Computed values

cubic gallium antimonide / PBE / shear modulus (Hill average): 29.06 GPa / Young's modulus (Hill average): 71.67 GPa / elastic constant C11: 72.41 GPa / elastic constant C12: 30.95 GPa / elastic constant C44: 36.43 GPa / Poisson's ratio (Hill average): 0.233 [observed: shear modulus 34.2 GPa (isotropic average of measured elastic constants), Young's modulus 85 GPa (polycrystal, 298 K), C11 88.5 GPa (cubic, 298 K), C12 40.33 GPa (single crystal, 293 K, ultrasonic), C44 43.16 GPa (298 K, ultrasonic wave velocities), Poisson's ratio 0.3 (sphalerite)]
Cd5Hg3Te8 [Cm] / Stillinger-Weber (force field) / shear modulus (Hill average): 17.75 GPa / Young's modulus (Hill average): 46.73 GPa / Poisson's ratio (Hill average): 0.317 / longitudinal speed of sound in a polycrystal: 3.144 km/s / transverse speed of sound in a polycrystal: 1.628 km/s / elastic Debye temperature: 167.7 K